crystal, space group, case, method, remark, result, experiment
WV2C, Cmcm, -, AM05, -, calculated E_gap 0.00 eV, -
Ni5CdP, P4/mmm, -, SevenNet-l3i5 (machine-learned potential), without LO-TO splitting, top zone-centre optical mode 348 1/cm, -
Zn3Hg5Se4Te4, Cm, Cm order with 58% unlike pairs, r²SCAN, -, calculated E_gap 0.00 eV, -
La3B2C2O2, C2/m, -, r²SCAN, -, mean atomic volume 14.9 Å³/atom, -
Cd2Hg2STe3, P3m1, +1% biaxial strain in the (0001) plane, r²SCAN, -, strain energy 1.477 meV/atom; average in-plane stress (tensile positive) 0.711 GPa, -
CuAlTe2, Pmm2, -, PBE0, doubtful: it includes the strain energy of another functional's geometry, configurational energy (I-42d ordering taken as zero) 9.994 meV/atom, -
CoNi5, P4/mmm, +1% biaxial strain in the (001) plane, PBEsol, -, lattice constant a 2.466 angstrom; cell length c 10.33 angstrom; mass density 9.314 g/cm³; average nearest-neighbor distance ⟨d_NN⟩ 2.443 angstrom; minimum distance from Co to its nearest neighbors 2.443 angstrom; maximum distance from Co to its first-shell neighbors 2.466 angstrom, -
Sc2MnNi3, Cmmm, +1.6% uniaxial strain along [001], PBEsol, -, lattice constant a 4.121 angstrom; cell length b 12.56 angstrom; cell length c 3.239 angstrom; mass density 6.357 g/cm³; average nearest-neighbor distance ⟨d_NN⟩ 2.563 angstrom; minimum distance from Ni to its nearest neighbors 2.527 angstrom, -
CaSF, C2/m, -, PBEsol, -, lowest ω_opt(Γ) (< 0 if imaginary) 98.05 1/cm; ⟨ε_∞⟩ 3.697; n_∞ (orientational average) 1.923, -
L12 TiIr3, Pm-3m, -, TPSS, -, density of states within about 0.2 eV of the Fermi energy 0.687 states/eV per atom; average Fermi velocity 4.726 10⁵ m/s, -
ScF3, Pm-3m, -, PBEsol, without LO-TO splitting, top zone-centre optical mode 456 1/cm, "highest zone-centre phonon = 520 cm⁻¹ (powder, infrared absorption band)"
YScTe4, C2/m, -, r²SCAN, -, ΔH_f -1.25 eV/atom, -
HfTiRhAg3, P4mm, -, LDA, -, density of states within about 0.2 eV of the Fermi energy 0.669 states/eV per atom; electron spin polarization in an energy window around E_F 18.78 %; highest spin magnetic moment among all atomic sites 0.304 μB, -
LaCo, P63/mmc, -1% biaxial strain in the (0001) plane, LDA, "doubtful: the run may have ended in a false, metastable or unconverged electronic or spin state", density of states within about 0.2 eV of the Fermi energy 1.321 states/eV per atom; average Fermi velocity 2.114 10⁵ m/s; highest spin magnetic moment among all atomic sites 0.000 μB; strain energy 0.306 meV/atom; average in-plane stress (tensile positive) -0.525 GPa, -
RbCoS2, R-3m, -, TASK, -, calculated minimum direct band gap 1.403 eV, -
K3In2Br5, I4/mmm, "-3.6% biaxial strain in the (100) plane, other dimensions held", GW (G0W0@r2SCAN), -, calculated E_gap 2.54 eV, -